Calculated properties

Formula; Symmetry; Case; measured; Method; Remark; Theoretical band-gap energy [eV]
Sc2AlN3; C2/m; on the lattice of Sc2GaN3; -; r²SCAN+D3(BJ)-ATM; -; 0.76
MgLa2TiO6; C2/m; -; -; HSE06; -; 5.04
Hf₂S (hafnium sulfide); P6₃/mmc; -0.75% equibiaxial strain in (0001); -; HSE06; -; 0.00
CaO₂ (calcium oxide); Cmcm; -; -; HSE06; -; 4.51
scheelite-type VScO₄; I4₁/a; -2% equibiaxial strain in (110); unstrained VScO4 (I41/amd): optical gap = 3.49 eV (77 K, lowest band of the luminescence excitation spectrum); LDA; -; 2.02
SrCaPt₂Ga intermetallic; Imm2; -1% equibiaxial strain in (010); -; TM; -; 0.00
AlNbO₄ (aluminum niobium oxide); Cmmm; -; -; mBEEF; -; 1.97
Zn₃MoO₆ (zinc molybdenum oxide); R3; -; -; AM05; -; 1.77
LaYC₄ (lanthanum yttrium carbide); Cmmm; -; -; WC; -; 0.00
Sr₂H₄SeS₃; Cm; -3% axial strain along [001] at fixed cross-section; -; HSE06+D3(BJ); -; 4.05
CdMgS2; Pmn21; -; -; HSE06; -; 3.00
NbRuAs (niobium ruthenium arsenide); F4̄3m; using the NbRuSb cell parameters; -; SCAN; -; 0.64
Cu5InF8; I-4; -; -; vdW-DF2; doubtful: it relaxed to a cell whose proportions differ from the given one's by over 8%; 0.00
alpha-Li₂O; -; (110) biaxial strain, ε∥ = +2.4%, ε⊥ = 0; unstrained Li2O (Fm-3m): band gap = 8.0 eV; r2SCAN; -; 5.61
Pb₃SnTe₄ (lead tin telluride); P4/mmm; -; -; HISS; -; 0.79
Al₃CuP₂Se₂; P4̄m2; using the CuGa₃P₂Se₂ cell parameters; -; HSE06; -; 1.92
BeK₂Rb₂AsP; R3m; -; -; r²SCAN0; -; 2.34
scheelite-type VYO₄; I4₁/a; -2% [001] uniaxial strain; unstrained VYO4 (I41/amd): band gap = 3.8 eV; HSE06; -; 4.38
SnSSe; I2₁2₁2₁; -; SnSSe (alloy, P-3m1): band gap = 1.59 eV (nanostructure, diffuse reflectance); M06-2X; -; 4.94
SnGeSi; C2/m; -0.8% biaxial strain in the (100) plane; -; LDA; doubtful: the gap is so narrow that the bands may be crossed or inverted; 0.05
Al3AsSb2; P3m1; -; -; HSE06; -; 1.08
LiK₂BiI₆ (lithium potassium bismuth iodide); R3; -; -; PBEsol+D3(BJ); -; 2.44
TiAg₂ intermetallic; P6/mmm; -; -; HISS; -; 0.00
Ti₆O (titanium oxide); P3̄1m; +2.4% [0001] uniaxial strain; -; PBEsol; -; 0.00
SrMg₄Ge₃ (strontium magnesium germanide); P4/mmm; -; -; SCAN; -; 0.00
YNi₃Cu₂ intermetallic; P6/mmm; +1.5% equibiaxial strain in (0001); -; HSE06; -; 0.00
HfPt₄ intermetallic; I4/m; using the VPt₄ cell parameters; -; r2SCAN; -; 0.00
AlBaGeF; P4/nmm; -; -; HSE03; -; 0.00
Sr₃GeN₃; R3̄; -; -; r²SCAN+SOC; -; 0.42
Y₃InO (yttrium indium oxide); Pm3̄m; using the Y₃AlO cell parameters; -; HSE12s; -; 0.00
RbNbS₂ (rubidium niobium sulfide); P6̄m2; using the KNbS₂ cell parameters; -; LDA; -; 0.87
ScNb₂Pt₆Ni₃ intermetallic; C2/m; -; -; PBEsol+DMFT; -; 0.00